Simulation summary

HSE06@PBE gives pyrite-type MgTe2 (Pa-3, #205) (biaxial ε_∥ = -0.75%, (111) plane) a calculated energy gap of 1.75 eV. SevenNet-0 (machine-learned potential) predicts that HfNbW2Mo4 (P4/mmm, #123) has an enthalpy of formation of -0.15 eV per atom. PBEsol gives Zn3S2Se (P3m1) (+4.5% biaxial strain in the (0001) plane) a calculated energy gap of 1.30 eV. PBE gives Ti2MnOs (Fm-3m, #225) a net magnetization of 0.12 Bohr magnetons per atom. SevenNet-l3i5 (machine-learned potential) predicts that MgSnO2 (P4/nmm, #129) has an energy relative to the Imma ordering of 7.634 meV/atom. PBEsol predicts that RuRh (P-3m1) has a density of states within about 0.2 eV of the Fermi energy of 1.018 states/eV per atom and an average band velocity magnitude at E_F of 4.508 10⁵ m/s. PET-OMat-S (machine-learned potential) gives FeCoPt (I4mm, #107) (remark: without LO-TO splitting) a highest phonon wavenumber at q = 0 (without LO–TO splitting) of 244 cm-1. LDA gives a sheet of TiTe2 a work function Φ of 5.08 eV. In experiments on unstrained KTaO3 (Pm-3m), the smallest direct gap is 4.35 eV (single crystal, spectroscopic ellipsometry). GW (G₀W₀@PBE) gives KTaO3 (Pm-3m) (-3% biaxial strain in the (001) plane) a calculated smallest valence-to-conduction band gap at the same k-point of 4.195 eV. PBEsol gives WZrS4 (P1, #1) (remark: doubtful: the gap is so narrow that the bands may be crossed or inverted) a calculated energy gap of 0.07 eV. HSE06@PBE predicts that AgPO3 (R3m) has a calculated energy gap of 3.06 eV. SevenNet-l3i5 (machine-learned potential) predicts that BaSr2Ru3O9 (Cmmm) (remark: without LO-TO splitting) has a highest phonon wavenumber at q = 0 (without LO–TO splitting) of 564 cm-1. PET-OMat-S (machine-learned potential) gives Ru2PtNi (P-6m2, #187) an enthalpy of formation of 0.15 eV per atom. MACE-MPA-0+D3(BJ) (machine-learned potential) predicts that CsAu3Se2 (P-3m1, #164) (-2.25% biaxial (10-10) strain at constant perpendicular cell length) (remark: without LO-TO splitting) has a highest phonon wavenumber at q = 0 (without LO–TO splitting) of 238 cm-1. r2SCAN predicts that HfTiO4 (P21/m) has a volume per atom of 10.7 Å^3/atom. PBE predicts that EuSrHfZrO6 (F-43m, #216) has a volume per atom of 14.3 Å^3/atom.